hexagonal close-packed Zr: theory against experiment

Thermal expansion at 300 K. Calculations give 6 10⁻⁶/K with r²SCAN, 6.487 10⁻⁶/K with PBE, 5.371 10⁻⁶/K with PBEsol and 6.705 10⁻⁶/K with PET-OMAD-S (machine-learned potential). Measurements give 5.9 10⁻⁶/K (hcp, 293 to 313 K) and 5.7 10⁻⁶/K (hcp, polycrystal, 293 K).

Poisson's ratio. Calculations give 0.312 with r²SCAN+D4, 0.324 with MEAM (force field), 0.274 with HSE06, 0.435 with ADP (force field), 0.341 with revPBE+D3, 0.355 with PBEsol, 0.263 with PBE0, 0.336 with vdW-DF2, 0.283 with HSE06+D3, 0.352 with PET-OMAD-S (machine-learned potential), 0.339 with PBE, 0.311 with r²SCAN, 0.349 with optB86b-vdW and 0.373 with LDA. In the lab it is 0.33 (hcp, polycrystal, 97.6% purity, textured) and 0.35 (α).

C44. Calculations give 25.63 GPa with PBE, 33.53 GPa with r²SCAN, 23.7 GPa with revPBE+D3, 22.3 GPa with BLYP, 43.6 GPa with r²SCANh, 18.1 GPa with LDA, 23.6 GPa with PBE+D3, 48 GPa with HSE06, 22.37 GPa with PBEsol, 55.5 GPa with PBE0, 35.2 GPa with OFR2, 26.9 GPa with rVV10, 33 GPa with r²SCAN+D3 and 33.4 GPa with r²SCAN+rVV10. Measurements give 32 GPa (single crystal, ultrasonic) and 33 GPa (hexagonal, single crystal).

Debye temperature. Calculations give 293 K with r²SCAN, 262 K with vdW-DF-cx, 267.6 K with PBE, 331 K with HSE06+D3, 284.9 K with MEAM (force field), 278 K with BEEF-vdW, 267 K with PBE+D3, 244.9 K with PET-OMAD-S (machine-learned potential), 342 K with PBE0, 257.4 K with PBEsol, 331 K with HSE06, 243 K with LDA, 293 K with r²SCAN+D4 and 273 K with revTPSS. Measurements give 289 K (0 K), 291 K (compiled low-temperature limit) and 290 K (compiled low-temperature limit).

Superconducting temperature. Calculations give 1.4 K with r²SCAN, 1.6 K with r²SCAN, by Allen and Dynes formula, 1.4 K with isotropic Eliashberg theory in r²SCAN, 1.4 K with anisotropic Eliashberg theory in r²SCAN and 1.6 K with r²SCAN, by McMillan's formula. Experiment gives 0.55 K (hcp) and 0.53 K (α, hcp).

Lattice constant c. Calculations give 5.23 Å with BLYP, 5.182 Å with B3LYP, 5.15 Å with r²SCANh, 5.139 Å with HSE06, 5.172 Å with PBE, 5.075 Å with LDA, 5.114 Å with PBE+D3, 5.196 Å with revPBE, 5.197 Å with rVV10, 5.041 Å with HSE06+D3, 5.152 Å with r²SCAN, 5.133 Å with PBE0, 5.146 Å with r²SCAN+D4 and 5.119 Å with PBEsol. Measurements give 5.148 Å (α, hcp, 298 K), 5.148 Å (α), 5.15 Å (hexagonal) and 5.13 Å (hexagonal).

Longitudinal speed of sound. Calculations give 4.52 km/s with LDA, 4.054 km/s with CHGNet 0.3.0 (machine-learned potential), 4.54 km/s with BLYP, 4.73 km/s with rVV10, 4.576 km/s with PBEsol, 4.63 km/s with optB86b-vdW, 4.63 km/s with vdW-DF-cx, 4.82 km/s with r²SCAN+D3, 4.6 km/s with optB88-vdW, 4.73 km/s with BEEF-vdW, 4.67 km/s with RPBE, 4.635 km/s with PBE, 4.71 km/s with revTPSS and 4.83 km/s with r²SCAN. In the lab it is 4.692 km/s (hcp, polycrystal, 97.6% purity, textured).

C12. Calculations give 64.97 GPa with PBE, 61.2 GPa with HSE06, 64.5 GPa with r²SCAN+D3, 63.7 GPa with r²SCAN+D4, 62.5 GPa with BEEF-vdW, 71.1 GPa with LDA, 67.31 GPa with PET-MAD-S 1.6 (machine-learned potential), 66.4 GPa with OFR2, 131.1 GPa with ADP (force field), 60.5 GPa with B3LYP, 66.3 GPa with rVV10, 63.4 GPa with r²SCAN, 62.7 GPa with PBE0 and 64.2 GPa with HSEsol. Experiment gives 72.8 GPa (hcp, single crystal, 298 K), 74 GPa (hexagonal, single crystal, 298 K) and 72.5 GPa (single crystal, 300 K).

Transverse speed of sound. Calculations give 2.2 km/s with BLYP, 2.23 km/s with optB86b-vdW, 2.79 km/s with LAK, 2.53 km/s with r²SCAN, 2.27 km/s with revPBE+D3, 2.228 km/s with PET-MAD-S 1.6 (machine-learned potential), 1.436 km/s with ADP (force field), 2.169 km/s with PBEsol, 2.43 km/s with SCAN, 2.52 km/s with r²SCAN+D4, 2.52 km/s with r²SCAN+rVV10, 2.29 km/s with PBE, 2.36 km/s with rVV10 and 2.03 km/s with LDA. In the lab it is 2.261 km/s, 2250 m/s, or 2.25 km/s (hexagonal, 298 K) and 2.403 km/s (polycrystal, 298 K, ultrasonic).

Lattice constant a. Calculations give 3.146 Å with LDA, 3.231 Å with PBE, 3.238 Å with OFR2, 3.185 Å with HSE06+D3, 3.165 Å with revPBE+D3, 3.184 Å with PBEsol, 3.207 Å with revTPSS, 3.239 Å with SCAN, 3.203 Å with optB86b-vdW, 3.22 Å with HSEsol, 3.255 Å with PBE0, 3.249 Å with HSE06, 3.246 Å with r²SCAN and 3.287 Å with vdW-DF2. Experiment gives 3.232 Å (α, hP2, 298 K), 3.231 Å (α, hexagonal) and 3.231 Å (α, hcp, 298 K).